First-principles data

[LAK] cubic Ba2BiTaO6, +1.5% uniaxial strain along [001], other dimensions held: calculated smallest valence-to-conduction band gap at the same k-point = 3.329 eV [measured: Ba2BiTaO6 (R-3): band gap = 3.2 eV (film, 40 nm, optical absorption)]